Simulation summary

GGA-PBEsol predicts that ScAlPAs [Pmn2_1, orthorhombic] (constrained to the InAlPAs lattice) has a mean distance to the nearest neighbour of 2.452 Å and a mean distance from the Sc site to its 4 nearest neighbours of 2.583 Å. MACE-MPA-0 (machine-learned potential) gives Cu2Ag5In3 [Pm, monoclinic] (biaxial ε∥ = -3%, (001) plane) a volume of 18.9 Å³ per atom. r²SCAN predicts that Ti4VCN4 [Immm, orthorhombic] ((001) biaxial strain, ε∥ = +1.6%, ε⊥ = 0) has a density of states within about 0.2 eV of the Fermi level of 0.491 states/eV per atom, an energy relative to the unstrained cell of 10.15 meV/atom and a mean in-plane stress, positive in tension of 10.72 GPa. Measurements on CoSn (P6/mmm) find a band gap of 0 eV (metallic, no gap). GGA-PBEsol gives CoSn [P63/mmc] a calculated band gap of 0.00 eV.